First-principles data

When Ba₂ZrTiO₆ (P4/mmm, no. 123) (-2% biaxial strain in the (110) plane) is calculated with PBEsol, the volume is 13 Å3/atom.
When Al₃PAs₂ (P3m1, no. 156) is calculated with MACE-MPA-0 (machine-learned potential), the stiffness matrix element C44 is 33.06 GPa, the Voigt-Reuss-Hill Poisson ratio ν_VRH is 0.314, the Vickers hardness HV from an empirical formula is 5.620 GPa, the longitudinal sound speed in the polycrystalline material is 6.518 km s⁻¹, the isotropic aggregate VS is 3.394 km s⁻¹ and the Debye temperature (elastic) is 401.0 K.
We ran PBEsol on rhombohedral Sb (R-3m, no. 166) and found that its volume is 30 Å3/atom. When Sb (R-3m) is measured, the volume is 30.14 Å³/atom (diffraction).
We ran r²SCAN on an atomically thin sheet of Sb₂Se₂Te (-1.5% biaxial strain in its plane) and found that its E_vac − E_VBM is 5.6 eV.
When RuCuGa₄ (Pmmm, no. 47) (+0.75% biaxial strain in the (001) plane) is calculated with PBE, the density of states within about 0.2 eV of the Fermi energy is 0.354 states/eV per atom.
When PbGe (F-43m, no. 216) (at 4 GPa) is calculated with LDA, the bulk modulus B0 is 63 GPa.
We ran PBEsol on MoW₂N₃ (P-62c, no. 190) (remark: doubtful: the cell's symmetry or starting geometry may have kept it from a lower structure) and found that its density of states within about 0.4 eV of the Fermi energy is 0.540 states/eV per atom.
We ran PBEsol on BaTiO3 (Amm2) (at 10 GPa) (remark: doubtful; without LO-TO splitting) and found that its ω_max(Γ) is 508 cm-1. Experiment gives BaTiO3 (Amm2) at ambient pressure a highest zone-centre phonon of 532 cm⁻¹ (Raman scattering).